Computed values

crystal, space group, case, measured, functional, remark, computed band gap [eV]
NiAg2CuIn2, P3m1, -, -, HSE06 hybrid DFT, -, 0.00
PbHgMg4Se4Te2, Cm, ε_biax = -1.5% in the (010) plane, -, HSE06 hybrid DFT, -, 1.72
CH8N4O4Se, P-1, on the lattice of CH8N4O4S, -, r2SCAN+D3(BJ), -, 4.92
Co3HfB2, P6/mmm, using the VCo3B2 cell parameters, -, r2SCAN meta-GGA, -, 0.00
C26H16, P-1, at a pressure of 2 GPa, C26H16 (P-1) at ambient pressure: optical gap = 1.4 eV (lowest singlet exciton), rVV10, doubtful: the cell isn't fully relaxed, 0.00
Zr4TiHfSi4, P4/m, -, -, HSE03, -, 0.00
CrB-type scandium monosilicide, Cmcm, at a pressure of 8 GPa, "ScSi (Cmcm) at ambient pressure: band gap = 0 eV (metallic, no gap)", HSEsol, -, 0.00
Pb5SSeTe3, R3m, -, -, r2SCAN meta-GGA, -, 0.84
Ba2IrPtSe6, Fm-3m, at 4 GPa, -, HSE06 hybrid DFT, -, 0.00
AlB4N5, I-4m2, -1.5% biaxial strain in the (100) plane, -, TASK, -, 4.34
GaInYN3, Imm2, -, -, HSE06 hybrid DFT, -, 1.65
wurtz-stannite Cu2MgSiSe4, -, under uniaxial strain of +0.5% in the [010] direction, -, HSE06 hybrid DFT, -, 2.14
AuAgLi2As4, P1, -, -, HSE06 hybrid DFT, -, 0.65
indium(II) sulfide, Pnnm, -, "band gap = 1.9 eV (single crystal, 300 K, optical measurements)", r2SCAN50, -, 4.81
Cu3Co4, I4/mmm, under uniaxial strain of -2% in the [100] direction, -, HSE06 hybrid DFT, -, 0.00
Ca2Pd2Zn, Immm, -, -, AM05, -, 0.00
In2Pd4Zr3, P-3m1, at a pressure of 3 GPa, -, MS1, -, 0.00
C12H11Cl3CoN6, P-1, at a pressure of 1 GPa, -, HSE06+D3(BJ), -, 3.72
C28H16N2, C2/c, +1.2% [010]/[001] shear strain, -, r2SCAN+D3(BJ), -, 1.62
ZnSnSe2, -, "sheet, in-plane εxx = εyy = +2.4%", -, WC, -, 1.03
AuAgSr2O4, C2/m, -, -, MS-PBEl, -, 1.66
Ni2ZrP2, I4/mmm, -, -, DFT (PBEsol), -, 0.00
Co5W, Cmmm, ε_biax = +2.4% in the (001) plane, -, DFT (PBEsol), -, 0.00
MgMnIr2, R-3m, -, -, v2-sregTM, -, 0.00
MoV2O8, C2/m, -, -, SOGGA, -, 0.00
In3BN2P2, P3m1, -1.2% biaxial strain in the (0001) plane, -, HSE06 hybrid DFT, -, 0.00
Co2RhIr3W4, C2, using the Ru4Ir3RhCo2 cell parameters, -, rMS-RPBEl, -, 0.00
GaInNb6, Pm-3, under uniaxial strain of +1.2% in the [111] direction, -, optB88-vdW, -, 0.00
CuFeHf2, P4/mmm, -, -, HISS, -, 0.00
GaBiAg2S4, I-42m, -, -, CAM-B3LYP, -, 3.76
CuTi4Te8, F-43m, -, -, mBEEF, -, 0.00
antifluorite magnesium methanide, -, "+2% strain along [111], no Poisson relaxation", -, PBEsol+D3(BJ), -, 0.66